DFT results

| Crystal | Symmetry | Case | Method | Remark | Result | experiment |
|---|---|---|---|---|---|---|
| Y₃Si₂C₂ | I4/mmm | - | SevenNet-l3i5 (machine-learned potential) | - | stiffness matrix element C44 39.20 GPa; polycrystalline Poisson's ratio ν (Hill average) 0.293; polycrystalline longitudinal elastic wave velocity v_l 6.075 km/s; polycrystalline transverse sound velocity 3.284 km/s; Debye temperature from elastic wave velocities 415.4 K | - |
| rock salt InAs | Fm3̄m | - | r2SCAN+rVV10 | - | formation energy -0.16 eV atom⁻¹ | InAs (F-43m): formation enthalpy -58.6 kJ/mol (298 K) |
| Ba₃HfSnO₇ | I4mm | - | DD-RSH-CAM | - | theoretical energy gap 5.72 eV | - |
| Y₂Sc₂InN₅ | C2 | - | DFT (r2SCAN) | - | absorption edge at α = 10 μm⁻¹ 2.316 eV; 589 nm reflectivity 29.94 %; refractive index at 589 nm 3.389; Im(ñ) at 589 nm 0.292; refractive index at 193 nm 2.489; Im(ñ) at 193 nm 1.686 | - |
| α-Sr₂CrO₄ | I4/mmm | spins up-up-down | r2SCAN-L | - | theoretical energy gap 0.00 eV | Sr2CrO4 (I4/mmm): band gap 0.3 eV (film, in-plane optical conductivity) |
| BiSe₂ | P1̄ | at 3 GPa | GAM | - | theoretical E_g^dir 0.359 eV | - |
| WTi₈ | I4/mmm | - | DFT (PBEsol) | without LO-TO splitting | highest optical phonon frequency at Γ 247 cm⁻¹ | - |
| BaOsSbO₆ | P312 | - | MS2 | doubtful: it includes the strain energy of another functional's geometry | formation energy -1.69 eV atom⁻¹ | - |
| Ni₆In₂SnSb | Pmm2 | - | DFT (r2SCAN) | - | electronic DOS in a window of about ±0.2 eV centered on the Fermi energy 0.586 states/eV per atom | - |
| TiCoCuIr | F4̄3m | - | DFT (LDA) | - | magnetic moment 0.23 Bohr magnetons per atom | - |
| NaCu₂VS₄ | P4̄2m | -1.2% uniaxial strain along [110] | DFT (PBEsol) | doubtful | m_h* (harmonic average over directions) 0.790 m₀ | - |
| α-MoB₂ | P6/mmm | +3% biaxial strain in the (11-20) plane, other dimensions held | r2SCAN+D3(BJ) | - | electronic DOS in a window of about ±0.2 eV centered on the Fermi energy 0.512 states/eV per atom; average electron speed at the Fermi level 6.296 10⁵ m/s; elastic strain energy 34.37 meV atom⁻¹; mean in-plane stress σ_∥ (positive = tensile) 19.86 GPa | - |
| Lu2CCl2 | P-3m1 | on the lattice of Sc2CCl2 | HSE06+D3(BJ) | - | theoretical E_g^dir 1.343 eV; m_h* (harmonic average over directions) 0.863 m₀ | - |
| Lu₃PtAu₂ | P4/mmm | - | MACE-MPA-0 (machine-learned potential) | without LO-TO splitting | highest optical phonon frequency at Γ 96 cm⁻¹ | - |
| RbLi2BrCl2 | Immm | - | DFT (r2SCAN) | - | V/N 24.5 Å³/atom | - |
| Ti₂W₅ | C2/m | +1.6% uniaxial strain along [010] | PET-OMat-S (machine-learned potential) | - | V/N 16.3 Å³/atom | - |
| SiTe₂ | P6₃/mmc | - | LDA+SOC | - | V/N 25.2 Å³/atom | - |
| Cs₂Rh₂NiS₄ | Cm | - | DFT (PBEsol) | - | formation energy -0.75 eV atom⁻¹ | - |
| Hf₅Al | P6̄2m | on the lattice of Ti5Al | DFT (LDA) | - | theoretical energy gap 0.00 eV | - |
| TaNb2MoW12 | Fmmm | - | DFT (r2SCAN) | - | V/N 16.2 Å³/atom | - |
| Rb₂Pt₃S₄ | Fmmm | -1% biaxial strain in the (001) plane | HSE06@PBE | - | theoretical energy gap 2.37 eV | - |
| Ti₄Ru₅Al | P4/mmm | - | DFT (r2SCAN) | - | density ρ 8.439 g cm⁻³; mean nearest-neighbour (NN) spacing 2.625 angstrom; lattice parameter a 3.058 angstrom; unit cell dimension c 15.22 angstrom; mean Ti-site bond distance (CN = 12) 2.781 angstrom | - |
| ordered Hf₂In₀.₅Ga₀.₅N | P6̄m2 | - | DFT (r2SCAN) | - | lattice parameter a 3.214 angstrom; unit cell dimension c 14.28 angstrom; density ρ 12.05 g cm⁻³; mean nearest-neighbour (NN) spacing 2.421 angstrom | - |
| Pb4Cu4TeSSe4 | P-1 | +1.2% biaxial strain in the (100) plane | DFT (r2SCAN) | - | V/N 24.0 Å³/atom | - |
| TiAu₂In | P4/mmm | - | DFT (r2SCAN) | - | theoretical energy gap 0.00 eV | - |
| Cu₂ZnCl₄ | I4̄2m | - | hybrid DFT (HSE06) | - | V/N 23.0 Å³/atom | - |
| Hf₃Mo₂C₃N₂ | I4/mmm | - | hybrid DFT (HSE06) | - | theoretical energy gap 0.00 eV | - |
| IrPd₃Ni | Cm | - | DFT (PBEsol) | - | density ρ 13.88 g cm⁻³; mean nearest-neighbour (NN) spacing 2.640 angstrom; lattice parameter a 8.456 angstrom; length of lattice vector b 3.787 angstrom; unit cell dimension c 5.997 angstrom; cell angle beta (conventional cell) 134.7 deg | - |
| ordered inverse spinel Zn₂TiO₄ | - | -1.5% biaxial strain in the (001) plane | DFT (PBEsol) | doubtful | m_h* (harmonic average over directions) 1.599 m₀ | - |
| ordered GeS₀.₇₅Se₀.₂₅ | Pmm2 | - | r2SCAN+rVV10 | doubtful | m_h* (harmonic average over directions) 0.125 m₀ | - |
| KSeO4 | P-1 | - | DFT (r2SCAN) | - | V/N 17.0 Å³/atom | - |
| ScPd₃ | Pm3̄m | on the lattice of CmPd3 | v2-sregTM | - | electronic DOS in a window of about ±0.4 eV centered on the Fermi energy 0.716 states/eV per atom | - |